CsF4Sb (#5) by r2SCAN+D3(BJ)-ATM (remark: doubtful) -> hole mass (harmonic mean over directions) 4.980 m_e
BiInTe2(11-20) surface (#160), thickness t = 13.1 Å by GGA-PBEsol -> surface energy 0.33 J/m²
CaFeNP (#129) by GGA-PBEsol -> formation energy -1.10 eV per atom
GaMgPd(100) surface (#107), thickness t = 4.9 Å by r²SCAN -> surface energy 1.41 J/m²
Al2HfSc4(10-11) surface (#166), thickness t = 4.1 Å by SOGGA -> density of states within about 0.2 eV of the Fermi level 1.927 states/eV per atom
AuPt2(0001) surface (#164), thickness t = 7.0 Å by SG4 -> work function 5.94 eV
AlIn3Sb4(100) surface (#12), thickness t = 21.0 Å by SCAN+rVV10 -> density of states within about 0.2 eV of the Fermi level 0.472 states/eV per atom
Pd8Pt2Rh (#12) by HSE -> density of states within about 0.4 eV of the Fermi level 1.169 states/eV per atom
LaO3Sc(11-20) surface (#187), thickness t = 17.8 Å by DFT-LDA -> theoretical smallest direct gap 1.506 eV; vs measured: bulk LaO3Sc (Pnma): band gap = 6.0 eV (onset of optical conductivity)
Ga2S2Te(010) surface (#9), thickness t = 6.9 Å by HSEsol -> theoretical band gap 1.94 eV
AlNbO6Sr2 (#225), sulfur-on-oxygen substitution, 1 out of 24 by evGW0@r2SCAN -> theoretical widest gap near the Fermi level 4.441 eV, theoretical gap between filled and empty levels 4.441 eV
CoFe5Pt4 (#47) by optB88-vdW -> theoretical band gap 0.00 eV
PtS2Te2Ti (#1) by rev-vdW-DF2 (remark: doubtful: it relaxed to a cell whose proportions differ from the given one's by over 8%) -> density of states within about 0.4 eV of the Fermi level 0.292 states/eV per atom
HfInPd (#189) by r²SCAN -> formation energy -0.60 eV per atom
SrGeH6 (R-3m) by revM06 -> theoretical band gap 3.23 eV
AlAs5In6P2 (#8), neutral aluminum-on-phosphorus antisite (next to 4 In), 42-atom simulation cell by rMS-RPBEl (remark: doubtful: the moment doesn't fit the electron count, so bands are partly filled on this k-mesh) -> net spin moment of the cell 1.001 μB, largest spin moment on one atom 0.070 μB
La3Pt4Zn4 (#71) by r²SCAN -> lattice constant a 4.138 Å, lattice constant b 7.519 Å, lattice constant c 14.44 Å, density 10.78 g/cm³, mean distance to the nearest neighbour 2.730 Å, mean distance from Zn to its 10 nearest neighbours 2.936 Å; vs measured: a = 14.399, b = 7.481, c = 4.157 Å (single crystal, single-crystal X-ray diffraction, on the paper's own axes)
Ti4FeNi (Cmmm), (100) surface, 8.4 Å film by r²SCAN -> density of states within about 0.2 eV of the Fermi level 0.928 states/eV per atom
Ca2MgNi2 (#71) by OFR2 -> density of states within about 0.2 eV of the Fermi level 0.491 states/eV per atom
At2Cs2ORb2 (#139) by DFT-LDA -> electron effective mass 0.26 electron masses
InLiTe2 (#58) by GGA-PBEsol -> volume 26.6 Å³ per atom
Bi2La3Se(10-10) surface (#164), thickness t = 15.7 Å by GGA-PBEsol -> work function 3.06 eV
AlCu6Ti (#25), gallium-on-aluminum substitution, 1 out of 4 by r²SCAN (remark: doubtful: it includes the strain energy of another functional's geometry) -> substitution energy 0.53 eV
Au4Cu3 (#139) by EAM (force field) (remark: doubtful: it relaxed to a cell whose proportions differ from the given one's by over 8%) -> bulk modulus 189 GPa
CSY2(11-20) surface (#194), thickness t = 7.3 Å by GGA-PBEsol -> ionization energy 3.18 eV
AgRh2Zr2 (#127), niobium-on-zirconium substitution, 1 out of 12 by r²SCAN -> density of states within about 0.4 eV of the Fermi level 0.646 states/eV per atom
CdAs2 (I4122), V substituting for Cd, 1 in 16 by GGA-PBEsol (remark: doubtful: the moment doesn't fit the electron count, so bands are partly filled on this k-mesh) -> net spin moment of the cell 2.75 μB, largest spin moment on one atom 2.284 μB
Al10CuIrW4 (#123), neutral copper-on-tungsten antisite (site 2 of 3), 32-atom simulation cell by GGA-PBEsol -> density of states within about 0.4 eV of the Fermi level 0.367 states/eV per atom
AgS2Y (#156) by r²SCAN -> hole mass (harmonic mean over directions) 0.995 m_e
Cd12Gd3La (#187) by MACE-MPA-0 (machine-learned potential) -> bulk modulus 43 GPa
NiRhF6 (P312), (11-20) surface, 9.5 Å film by HSE (remark: doubtful) -> electron affinity 8.48 eV
Rh2AgSn2 (P4/mbm) by BEEF-vdW -> density of states within about 0.2 eV of the Fermi level 0.387 states/eV per atom